Calculated properties

Calculations on ScNi2Pt2Zn (Imm2) with HSE06 hybrid DFT yield a calculated VBM–CBM gap of 0.0 eV.

With DFT (PBEsol), we obtain for FeSbSe (P2_1/c, monoclinic) a volume per atom of 17 Å³ per atom.

Calculations on Al substituting for Si in SiSTe (P-1) (1 in 12) with PET-OMat-S (machine-learned potential) (remark: doubtful: it includes the strain energy of another functional's geometry) yield a ΔE_sub of -0.4 eV.

With PET-OMat-S (machine-learned potential), we obtain for V_Zr^{×} in Zr2CS MAX phase (32-atom supercell, elemental reference states) a formation energy of 4.2 eV.

With DFT (PBEsol), we obtain for LaIrGeN (P4/nmm, tetragonal) a DOS near EF (about ±0.2 eV) of 0.361 states/eV per atom, a Voigt–Reuss–Hill shear modulus of 71.96 GPa, an aggregate Young's modulus Y (VRH) of 187.3 GPa, an elastic constant C11 of 220.5 GPa, an elastic constant C12 of 110.6 GPa and an elastic constant C13 of 115.4 GPa.

With r2SCAN meta-GGA, we obtain for the (100) surface of SrRhNiGa2 (I-4m2) (8.2 Å film) an E_surf of 1.2 J/m².

With HSEsol, we obtain for the (0001) face of Rh2In3 intermetallic (P-3m1, trigonal) (film thickness 21.9 Å) a DOS near EF (about ±0.2 eV) of 0.430 states/eV per atom.

Calculations on Bi_Se (site 1 of 4) in Mg3Cd3Se4Te2 (P3m1, trigonal) (1 in every 16 substituted) with r2SCAN+D3(BJ) (remark: doubtful: the moment doesn't fit the electron count, so bands are partly filled on this k-mesh) yield a net spin magnetic moment per cell of 0.778 Bohr magnetons and a max. atomic spin moment ms of 0.232 Bohr magnetons.

Calculations on the (010) face of Pt2NiCuAl6 intermetallic (Cm, monoclinic) (film thickness 8.3 Å) with r2SCAN meta-GGA yield an average nearest-neighbor distance ⟨dNN⟩ of 2.455 Å, a slab thickness d between the centres of the outermost atoms of 6.331 Å and a minimum interatomic distance of 2.346 Å.

Calculations on ordered In0.5Ga0.5As0.25Sb0.75 (Amm2, orthorhombic) with HSE06 hybrid DFT yield a calculated electronic gap between occupied and empty levels of 0.032 eV.

Calculations on the (101) face of TiRu3Al2 intermetallic (P4/mmm, tetragonal) (film thickness 11.4 Å) with SevenNet-l3i5 (machine-learned potential) yield an E_surf of 2.5 J/m².

With PET-OMat-S (machine-learned potential), we obtain for a (010)-oriented Sc6Te3SeS2 surface (C2/m, monoclinic) (film thickness 11.6 Å) an E_surf of 0.9 J/m².

With PET-OMAD-S (machine-learned potential), we obtain for a (110)-oriented Hf3Zr2CN4 surface (I4/mmm, tetragonal) (film thickness 4.5 Å) an E_surf of 1.6 J/m².

Calculations on Al_Ga^{×} (9-fold site) in ordered Sc2Ga2.5Al0.5 (P4/m, tetragonal) (30-atom supercell, elemental reference states) with DFT-LDA (remark: doubtful: it includes the strain energy of another functional's geometry) yield a formation energy of 0.5 eV.

With HSE06 hybrid DFT, we obtain for the (100) face of cesium gold germanide (Cs3AuGe4) (Pmmn, orthorhombic) (film thickness 17.8 Å) a calculated minimum direct energy gap of 0.772 eV.

Calculations on FePdNi intermetallic (I4mm, tetragonal) with r2SCAN meta-GGA yield a cell parameter a of 2.657 Å and a length of lattice vector c of 10.71 Å.

Calculations on cesium silver bromide (Cs5AgBr4) (I4/mmm, tetragonal) with DFT (PBEsol) yield a θD from elastic constants of 106.2 K.

Calculations on Br_O (4-fold site) in fergusonite YNbO4 (C2/c, monoclinic) (1 in every 16 substituted) with r2SCAN meta-GGA yield a net spin magnetic moment per cell of 0.999 Bohr magnetons and a max. atomic spin moment ms of 0.630 Bohr magnetons.

With PET-OMAD-S (machine-learned potential), we obtain for Al_Ge in Sc10Ge3Te3 (P31m, trigonal) (1 in every 9 substituted) a ΔE_sub of 1.2 eV.

Measurements on undoped ZnSiAs2 (I-42d) find a band gap of 1.7 eV. With HSE06 hybrid DFT, we obtain for Hg_Zn in chalcopyrite ZnSiAs2 (1 in every 16 substituted) a calculated widest gap in the density of states around EF of 1.823 eV and a calculated electronic gap between occupied and empty levels of 1.823 eV.

With DFT (PBEsol), we obtain for V_Sc^{×} in ScCo4Al3 intermetallic (P4/mmm, tetragonal) (cell size N_atoms = 32) a DOS near EF (about ±0.4 eV) of 0.518 states/eV per atom.

Calculations on Bi_Sn (next to 4 In, 6 Mg and 2 Sn) in Mg3In2Sn3 intermetallic (P-1, triclinic) (1 in every 12 substituted) with vdW-DF3-opt2 (remark: doubtful: it includes the strain energy of another functional's geometry) yield a ΔE_sub of 0.1 eV.

Calculations on a (110) film of VPd2Cu (about 8 Å thick, with Au for the outermost Cu) with SG4 yield a calculated VBM–CBM gap of 0.0 eV.

With DFT (PBEsol), we obtain for Al_Sn in Ti2NbSn intermetallic (Fm-3m, cubic) (1 in every 8 substituted) a ΔE_sub of 0.3 eV.